With MACE-MPA-0 (machine-learned potential), we obtain for weberite-type La$_3$NbO$_7$ (Pnma) a mean atomic volume of 15.5 Å3/atom. In the lab, La3NbO7 (Pnma) shows a volume of 14.94 Å³/atom (diffraction).

With PET-OMAD-S+D3(BJ) (machine-learned potential), we obtain for HgGaBr$_4$ (P$\bar{1}$) a mean atomic volume of 28.5 Å3/atom.

With DFT-PBEsol, we obtain for MoCu$_3$ (Pm$\bar{3}$n) a calculated band-gap energy of 0.00 eV.

With M05-2X, we obtain for Al$_2$Se$_5$ (C2/m) a calculated band-gap energy of 4.20 eV.

With SevenNet-l3i5 (machine-learned potential), we obtain for TaSiP (P4/nmm) a bulk modulus B$_0$ of 213 GPa.

With DFT-PBEsol, we obtain for In2AsPO6 (R3m) a heat of formation of -1.51 eV/atom.

Calculations on CoPtNi$_3$Al$_5$ (I4/mmm) with MACE-MPA-0 (machine-learned potential) yield a heat of formation of -0.70 eV/atom.

Calculations on Ti2Co4GaAl (I-4m2) with PET-OMat-S (machine-learned potential) yield a mean atomic volume of 12.5 Å3/atom.

With SOGGA, we obtain for PdNS2F6 (Cmmm) (remark: doubtful: it includes the strain energy of another functional's geometry) a heat of formation of -0.83 eV/atom.

With PET-MAD-S 1.6 (machine-learned potential), we obtain for Ca$_2$MgAg$_4$Al$_3$ (P$\bar{4}$m2) a lowest zone-centre optic mode frequency (negative when imaginary) of 51.81 cm-1.

With PET-OMat-S+D3(BJ) (machine-learned potential), we obtain for Ag$_3$PSe$_4$ (Pmn2$_1$) ((100) biaxial strain, ε$_∥$ = +1.6%, ε$_⊥$ = 0) an energy relative to the unstrained structure of 3.896 meV atom⁻¹ and a ⟨σ$_∥$⟩ (tension positive) of 1.566 GPa.

With PBE0, we obtain for Pb$_3$Zn$_4$S$_7$ (Cm) a mean atomic volume of 25.3 Å3/atom.

With DFT-r2SCAN, we obtain for GdYP2 (R-3m) (+1.2% biaxial strain in the (0001) plane) a net spin moment of 1.75 μB/atom.

With DFT (LDA), we obtain for FePdCu$_2$ (I$\bar{4}$m2) (spin spiral, turn angle 120°) a D(E) averaged from about 0.4 eV below to about 0.4 eV above E$_F$ of 0.832 states/eV per atom, a largest local magnetic moment (spin contribution) of 2.770 μ_B and a total energy with respect to the ferromagnetically initialised state of 73.07 meV per Fe atom.

Calculations on Al$_3$B$_2$Sb$_5$ (I$\bar{4}$m2) with HSE12 yield a calculated band-gap energy of 0.93 eV.

Calculations on Lu$_2$RhCuGe$_4$ (Amm2) (-3% uniaxial deformation along [010]) with DFT-r2SCAN yield a D(E) averaged from about 0.2 eV below to about 0.2 eV above E$_F$ of 0.271 states/eV per atom, an energy relative to the unstrained structure of 4.366 meV atom⁻¹ and a uniaxial tensile stress (negative in compression) of -2.401 GPa.

With r2SCAN+rVV10, we obtain for Ir$_2$CoAl$_4$ (P4/mmm) a D(E) averaged from about 0.2 eV below to about 0.2 eV above E$_F$ of 0.313 states/eV per atom, a spin polarisation of the electronic states near the Fermi level of 37.35 % and a largest local magnetic moment (spin contribution) of 0.908 μ_B.

With PET-OMat-S (machine-learned potential), we obtain for Ba$_2$RuNbO$_6$ (P4/mmm) (ordered P4/mmm structure with 33% unlike-atom pairs) a mean atomic volume of 13.8 Å3/atom.

With WC, we obtain for VCu$_2$ (Immm) (remark: doubtful: it includes the strain energy of another functional's geometry) a heat of formation of 0.12 eV/atom.

With DFT-r2SCAN, we obtain for Sr$_2$FeWO$_6$ (Fm$\bar{3}$m) a net spin moment of 0.40 μB/atom.

With rev-vdW-DF2, we obtain for BiNb2Te3 (P-3m1) a mass density of 8.560 g/cm³, an average nearest-neighbor distance ⟨d$_{NN}$⟩ of 2.976 Å, a lattice parameter a of 3.473 Å, a unit-cell edge length c of 28.88 Å and a first-shell ⟨d⟩ at the Nb site of 2.785 Å.

With PET-OMat-S (machine-learned potential), we obtain for Nb$_3$Mn$_8$Zn (P3m1) a heat of formation of -0.15 eV/atom.

With PBEsol+SOC, we obtain for UNiSb (P6$_3$/mmc) a largest local magnetic moment (spin contribution) of 1.622 μ_B and a max. abs. orbital moment on a single atom of 0.470 μ_B.

Calculations on MgTiO$_3$ (Cmcm) (in the MgSiO$_3$ lattice) with DFT-PBEsol yield an electron effective mass m* of 0.90 m_0.